Within PET-OMat-S+D3(BJ) (machine-learned potential), antimony nitride (SbN) (space group C2/m) is found to have a cell volume per atom of 29.8 Å³ per atom.

Within rVV10, CoSF (space group P3m1) is found to have a cell volume per atom of 13.9 Å³ per atom.

LiBaSrCuO4 (space group Pmmm) was studied in PBEsol, where its cell volume per atom equals 13.9 Å³ per atom.

Within r²SCAN, BeCdSSe (space group Pmc21) is found to have a cell volume per atom of 20.8 Å³ per atom.

Within r²SCAN, copper zirconium sulfide (Cu4ZrS4) (space group I-42m) is found to have a cell volume per atom of 18.3 Å³ per atom.

Within r²SCAN+D3(BJ), Hf2ZrS2Se4 (space group C2/m) (-3% biaxial strain in the (001) plane) is found to have a cell volume per atom of 23.5 Å³ per atom.

yttrium indium sulfide (YInS3) (space group Pnma) was studied in LDA, where its cell volume per atom equals 20.8 Å³ per atom.

Within LDA, scandium bismuth telluride (Sc4Bi3Te) (space group Cmmm) is found to have a cell volume per atom of 25.0 Å³ per atom.

Within r²SCAN, potassium lanthanum titanium oxide (KLaTi2O6) (space group Imm2) is found to have a cell volume per atom of 11.9 Å³ per atom.

copper cadmium indium sulfide (CuCdInS3) (space group Cm) was studied in PBEsol, where its cell volume per atom equals 22.0 Å³ per atom.

Ti6C (space group Cmmm) was studied in PBEsol+U, where its cell volume per atom equals 15.9 Å³ per atom.

Within r²SCAN, intermetallic ZrAuCuSn (space group F-43m) is found to have a cell volume per atom of 18.4 Å³ per atom.

Within PBEsol+D4, Na2CdSiSe4 (space group I-42m) is found to have a cell volume per atom of 22.4 Å³ per atom.

Cu3AsS4 (space group P-43m) was studied in PBEsol+D3, where its cell volume per atom equals 17.6 Å³ per atom. When Cu3AsS4 (Pmn21) is measured, the volume is 18.37 Å³/atom (diffraction).

Within HSE06+D3, oxygen (O) (space group P42/mnm) (under 4.5 GPa pressure) (remark: doubtful: two programs disagree under rVV10) is found to have a cell volume per atom of 13.3 Å³ per atom.

intermetallic HfAu (space group P4/nmm) was studied in rSCAN, where its cell volume per atom equals 19.2 Å³ per atom.

ZrS2 (space group R-3m) was studied in LDA, where its cell volume per atom equals 21.8 Å³ per atom.

Within r²SCAN, MgPbSSe (space group P4/mmm) is found to have a cell volume per atom of 24.4 Å³ per atom.

Within rVV10, CoC2N2S2 (space group P-1) is found to have a cell volume per atom of 15.4 Å³ per atom. In experiments on CoC2N2S2 (C2/m), the volume is 16.55 Å³/atom (2 K, diffraction).

Within PBEsol, InAl3N3P (space group Pm) is found to have a cell volume per atom of 13.7 Å³ per atom.

Within PET-OMat-S (machine-learned potential), La2Co2O3S2 (space group I4/mmm) (remark: not the ground state) is found to have a cell volume per atom of 16.3 Å³ per atom.

AlGa2P2Sb (space group Cm) (biaxial ε∥ = +2%, (100) plane) was studied in AM05, where its cell volume per atom equals 23.5 Å³ per atom.

Within GAM, magnesium cadmium mercury telluride (MgCdHg4Te6) (space group P3m1) is found to have a cell volume per atom of 38.7 Å³ per atom.

Within rev-vdW-DF2, Zn2SSe (space group Cm) is found to have a cell volume per atom of 21.7 Å³ per atom.

Within r²SCAN, cobalt indium silicide (CoInSi) (space group P21/m) is found to have a cell volume per atom of 15.4 Å³ per atom.

ZnGePAs (space group R3m) (under 1 GPa pressure) was studied in HISS, where its cell volume per atom equals 21.0 Å³ per atom.

Within LAK, CaZr2Ir2 (space group I4/mmm) (-3% biaxial strain in the (001) plane) is found to have a cell volume per atom of 22.4 Å³ per atom.

Pb2GeSn (space group Pmm2) was studied in r²SCAN, where its cell volume per atom equals 35.3 Å³ per atom.

Within HISS, iron gallium telluride (FeGa2Te4) (space group P-42m) (-2.4% [001] uniaxial strain) (remark: not the ground state) is found to have a cell volume per atom of 30.5 Å³ per atom.

Within r²SCAN, titanium tantalum oxide (TiTaO4) (space group I41md) is found to have a cell volume per atom of 11.3 Å³ per atom.

Within PBEsol, sodium rhodium fluoride (NaRhF6) (space group R-3) (biaxial ε∥ = -0.8%, (0001) plane) is found to have a cell volume per atom of 15.2 Å³ per atom.

Within optPBE-vdW, AuIn2Sn2Sb (space group R-3m) is found to have a cell volume per atom of 27.4 Å³ per atom.